Calculated properties

monoclinic Au3 Pd4 Ti2 (space group C2/m) by r2SCAN → Re(ε) at 633 nm 7.9, imaginary part of the dielectric function at 633 nm 26
orthorhombic Ca3 N2 Sn3 Sr4 (space group Cmmm) by r2SCAN → Re(ε) at 633 nm 10, imaginary part of the dielectric function at 633 nm 10
D019 titanium trialuminide by r2SCAN → theoretical band gap 0.00 eV [measured: TiAl3 (phase not stated): band gap = 0 eV (metallic, no gap)]
cubic Ag1 Cr4 In1 Se8 (space group F-43m) by r2SCAN → electric field gradient (EFG) V_zz at silver nuclei 0.00 ×10²¹ V/m², electric field gradient (EFG) V_zz at indium nuclei 0.00 ×10²¹ V/m², electric field gradient (EFG) V_zz at chromium nuclei -1.13 ×10²¹ V/m², Cr-site field-gradient asymmetry parameter 0.00, unsigned quadrupole coupling constant (QCC) of Cr 4.11 MHz, max. NQR freq. (Cr) 2.05 MHz
monoclinic Mo1 Rh3 V1 (space group C2/c) by r2SCAN → ħω_p (intraband, unscreened) 5.01 eV, lowest unscreened intraband plasma energy over electric-field directions 3.90 eV, lowest bulk plasmon energy 9.85 eV, −ε_1/ε_2 at 633 nm 0.11, solar absorptance α_s (opaque) 31 %, visible transmittance T_vis at a film thickness of 10 nm 8 %
hexagonal Ni3 Sc2 Zn1 (space group P6₃/mmc) by r2SCAN → bulk resistivity times mean free path along the axis where the product is largest 17.0 ×10⁻¹⁶ Ω m²
Sc4AsSe4 (space group I4/m) by r2SCAN → d_NN(Sc–As) 2.61 Å, d_NN(Sc–Se) 2.71 Å
CdSiN2 (space group Pna21) by r2SCAN → energy separation ΔE to the next valence band 0.00 eV
tetragonal Mg2 Ni1 (space group I4/mcm) by r2SCAN → unsigned quadrupole coupling constant (QCC) of Ni 20.7 MHz, max. NQR freq. (Ni) 10.3 MHz
Nb2PdSe6 (space group C2/m) by r2SCAN+rVV10 → Drude plasma energy ħΩ_p 1.83 eV, rms electron group velocity at E_F 4.05 ×10⁵ m/s, product of resistivity and mean free path 64.1 ×10⁻¹⁶ Ω m², minimum plasma energy ħω_p 0.44 eV, largest principal plasma frequency 2.92 eV, electrical resistivity times electron mean free path (ρ·λ) for transport along the best axis 26.7 ×10⁻¹⁶ Ω m²
MgH2 (space group Pbca) by r2SCAN shifted to the HSE06 gap → RI (long-wavelength limit) 2.00, ε_∞ 3.99, n(589 nm) 2.06, double refraction at long wavelengths 0.022, birefringence (λ = 589 nm) 0.027, ν_d 22 [measured: MgH2 (alpha, rutile type, P42/mnm): refractive index = 1.95 (at 589.3 nm, in the basal plane, optical measurement)]
triclinic Cl8 Cu2 Pd1 Tl1 (space group P-1) by r2SCAN+rVV10 → Cu spin moment magnitude (with SOC) 0.28 μ_B
monoclinic Hg3 O10 Se1 Te2 (space group P2₁) by HSE06 → theoretical band gap 3.65 eV
cubic Ir1 Mg1 Sn1 (space group F-43m) by r2SCAN → Drude plasma energy ħΩ_p 6.70 eV, rms electron group velocity at E_F 8.39 ×10⁵ m/s, product of resistivity and mean free path 9.84 ×10⁻¹⁶ Ω m²
monoclinic Hf5 Mn1 N6 (space group C2/m) by r2SCAN → mean atoms-in-molecules (AIM) charge on Mn 1.26 e, mean atoms-in-molecules (AIM) charge on Hf 2.11 e, mean atoms-in-molecules (AIM) charge on N -1.97 e
tetragonal Au2 Ba1 Ge2 (space group I4/mmm) by r2SCAN → mean atoms-in-molecules (AIM) charge on Ba 1.31 e, mean atoms-in-molecules (AIM) charge on Au -0.64 e, mean atoms-in-molecules (AIM) charge on Ge -0.02 e
monoclinic H6 I1 K1 N2 (space group C2/c) by r2SCAN+rVV10 → average atomic basin volume of potassium from Bader analysis 20.4 Å^3, average atomic basin volume of nitrogen from Bader analysis 18.9 Å^3, average atomic basin volume of hydrogen from Bader analysis 4.4 Å^3, average atomic basin volume of iodine from Bader analysis 55.4 Å^3
SrZnSnF6 (space group P312) by r2SCAN → hole effective mass in the ab plane 1.3 mₑ, m_h* along c 1.4 mₑ
tetragonal Ba2 Ga3 Sn4 Zn1 (space group P-4m2) by r2SCAN → E_f -0.43 eV atom⁻¹
Ag4Te3Se2 (space group C2/m) by r2SCAN+rVV10 → mean atoms-in-molecules (AIM) charge on Ag 0.24 e, mean atoms-in-molecules (AIM) charge on Te -0.02 e, mean atoms-in-molecules (AIM) charge on Se -0.44 e
rhombohedral Al2 Ca2 Ga2 Sr1 (space group R-3m) by r2SCAN (remark: metallic, and in good metals electrons carry most of the heat) → B/G 1.23, longitudinal wave velocity 4.49 km s⁻¹, sound velocity v_T (shear mode) 2.81 km s⁻¹, average elastic wave velocity v_m 3.09 km s⁻¹, T_D 311 K, minimum lattice contribution to the thermal conductivity 0.64 W/m·K
monoclinic C₁₄H₆Br₂S₄ (space group P2₁/c) by r2SCAN+rVV10 → conduction-band effective mass at 2° from the normal to the (001) plane 3.4 mₑ, electron effective mass along the b axis 3.6 mₑ, conduction-band effective mass at 2° from the a axis 10 mₑ
tetragonal Co1 La1 P2 Ru1 (space group I-4m2) by r2SCAN → lightness in the CIE L*a*b* color space 75, a* (CIELAB colour) -2, b* 3, CIELAB chroma 4
orthorhombic Ge1 Ni2 Sc1 (space group Cmcm) by r2SCAN → number of electrons in occupied 4p states per Ge atom 3.3, mean energy of the filled germanium 4p states measured from the Fermi level -3.87 eV